Calculated properties

compound, symmetry, case, method, remark, formation energy per atom [eV per atom], experiment
Ag3Sn, Imm2, -, WC, -, 0.01, "Ag3Sn (Pmmn): formation enthalpy = -18.76 kJ/mol (298.15 K, solid-state EMF at 327-427 K)"
Ti6MoFe, Pm-3, -, LAK, doubtful: it includes the strain energy of another functional's geometry, 0.28, -
Zr2Co2Ni, Immm, -, r²SCAN+rVV10, doubtful: it includes the strain energy of another functional's geometry, -0.22, -
BaLiCuO2, Imma, 1 + 1 superlattice, PBEsol+D3, doubtful: it includes the strain energy of another functional's geometry, -1.66, -
ordered WSi0.5Ge1.5, Amm2, -, DFT (PBEsol), -, -0.12, -
CdSbP, R3m, -, MS0, doubtful: it includes the strain energy of another functional's geometry, 0.23, -
Mn2FeGe3, Cmmm, -, DFT (r2SCAN), doubtful: it includes the strain energy of another functional's geometry, -0.08, -
YPtPdIn, P63mc, -, DFT (r2SCAN), -, -1.00, -
TaIr5, C2/m, -, PET-OMAD-S (machine-learned potential), -, -0.36, -
SrCaAu2Zn2, Pmc21, 1 + 1 superlattice, DFT (PBEsol), -, -0.58, -
YRuPd, Imma, -, PET-OMat-S (machine-learned potential), -, -0.51, -
FeCo2Zn, Fm-3m, -, RPA@PBEsol, doubtful: it includes the strain energy of another functional's geometry, -0.05, -
ordered Sr0.5Ca0.5Pd2Al, Pmm2, 1 + 1 superlattice, DFT (r2SCAN), -, -0.79, -
Hf4GaGe, P4/nbm, 1 + 1 superlattice, AM05, -, -0.60, -
BaAg2Sb2, I4/mmm, -, DFT (PBEsol), -, -0.49, -
Pt6AgAu, P4/mmm, 1 + 1 superlattice, hybrid DFT (HSE06), doubtful: it includes the strain energy of another functional's geometry, 0.01, -